Computed values

- Hf₃GaN₂ (P6₃/mmc): HSE12 bulk modulus B 201 GPa
- CaMnIn₄Se₈ (R3m): HSE06 DOS within ~0.4 eV of EF 0.097 states/eV per atom, DOS spin polarization near EF 92.59 %, maximum site-projected spin moment 4.581 μ_B
- Sr₃Rh₄Zn₂ (C2/m), (110) slab, 8.0 Å thick film: PBEsol γ_surf 1.10 J/m^2
- Sc₃C₂Sb (P6₃/mmc), Nb_Sc (3-fold site), 1/18 substitution: HSE06 (remark: doubtful: the cells may differ in a second way, such as a distortion that only some of them made, so their differences needn't come from the stated change) substitution energy -1.47 eV
- La4Ag2O (I4/mmm), (001) surface, 15.1 Å film: HSE06 (remark: doubtful: it includes the strain energy of another functional's geometry) γ_surf 0.66 J/m^2
- NbNi (P4/mmm), (110) slab, 7.6 Å thick film: PBEsol γ_surf 2.55 J/m^2
- Y₆In₂N (Fm-3m), (111) slab, 5.5 Å thick film: r2SCAN+D3(BJ)-ATM γ_surf 1.18 J/m^2
- AlIn3N4 (Pm-3m): SevenNet-0 (machine-learned potential) bulk modulus B 200 GPa
- In₂Al₃GaAs₄Sb₂ (P1): PBEsol (remark: doubtful: it relaxed to a cell whose proportions differ from the given one's by over 8%) formation enthalpy -0.24 eV atom⁻¹
- AcZnAsO (P4/nmm), (101) surface, 7.6 Å film: PBEsol calculated Eg (direct) 0.794 eV
- Cu2GeO3 (Cc): HISS calculated maximum gap around the Fermi energy 2.640 eV, calculated occupied-unoccupied gap 2.640 eV
- YRhAu₂ (I-4m2), (100) slab, 12.5 Å thick film: HSE06 DOS within ~0.2 eV of EF 0.271 states/eV per atom
- Y3Pd2 (R-3), neutral H interstitial, 30-atom cell: HSE06 DOS within ~0.4 eV of EF 0.766 states/eV per atom
- Rh₅Pt₂ (I4/mmm), V_Rh× (site 2 of 3), 35-atom host supercell: r²SCAN DOS within ~0.4 eV of EF 1.347 states/eV per atom
- ScGaO₃ (C2/c), (001) slab, 5.3 Å thick film: PBEsol γ_surf 1.32 J/m^2
- GeS (P6₃mc), two-dimensional (2D) nanosheet, 2-layer: HISS (remark: doubtful) electron affinity (EA) 5.13 eV [lab value: GeS (Pnma): electron affinity 4.11 eV (photoemission ionisation energy minus band gap)]
- V₈Mo₄Cr (C2/m), (110) slab, 7.6 Å thick film: PBEsol WF 3.98 eV
- Ca2NF (Fd-3m), (001) surface, 12.3 Å film: HSE06 electron affinity (EA) 1.27 eV
- SnPb₂TeO₄Br₂ (Amm2): B3PW91 (remark: doubtful: it includes the strain energy of another functional's geometry) alloy formation enthalpy from the Amm2 parent compounds Pb₃TeO₄Br₂ and Sn₃TeO₄Br₂ -23.69 meV atom⁻¹
- Hf₃RhCo₂ (Cmmm), (100) slab, 4.5 Å thick film: optPBE-vdW (remark: doubtful: it includes the strain energy of another functional's geometry) γ_surf 1.61 J/m^2
- SrRhSn (P4/nmm), (100) slab, 11.2 Å thick film: MS-PBEl WF 2.97 eV
- Y₄SiAs₂Se (I-4m2), (100) slab, 14.3 Å thick film: MACE-MPA-0 (machine-learned potential) γ_surf 0.73 J/m^2
- CsSrF3 (Pm-3m), Sc substituting for Sr, 1 in 8: DD-r2SCANH (remark: doubtful: the run may have ended in a false, metastable or unconverged electronic or spin state) calculated maximum gap around the Fermi energy 9.685 eV, net spin magnetic moment per cell 1 μ_B, maximum site-projected spin moment 0.024 μ_B
- InAl2C (P63/mmc), Ga substituting for In, 1 in 8: SOGGA (remark: doubtful: it includes the strain energy of another functional's geometry) substitution energy -0.13 eV
- AuCu₄ (Immm), (010) slab, 7.1 Å thick film: LDA WF 4.86 eV
- ZrAuGa (P3m1): r²SCAN lattice parameter along the a axis 4.380 Å, unit-cell parameter c 6.708 Å
- Ca₃PbMo₂O₁₀ (Pmm2): HSE06 photon energy at which the absorption coefficient reaches 10 μm⁻¹ 4.124 eV, R(589 nm) 11.48 %, n(589 nm) 2.025, absorption index k at 589 nm 0.000, n(193 nm) 2.714, absorption index k at 193 nm 1.121
- TaCrN (P31m), (10-10) slab, 8.7 Å thick film: HSE06 DOS within ~0.2 eV of EF 0.230 states/eV per atom, DOS spin polarization near EF 31.30 %, maximum site-projected spin moment 2.789 μ_B
- CoAg3Cu2 (C2/m), (100) surface, 8.2 Å film: HSE12 calculated band-gap energy 0.00 eV
- Y₅Ge₃ (P6₃/mcm): HSE12s DOS within ~0.4 eV of EF 0.451 states/eV per atom
- Ca₄CuGa (I422): HSEsol DOS within ~0.4 eV of EF 0.695 states/eV per atom
- Ca₂InGaN₂ (P4mm), Ga_N× (next to 1 Ga), 24-atom supercell, referenced to the pure elements: r²SCAN (remark: doubtful) E_f 4.34 eV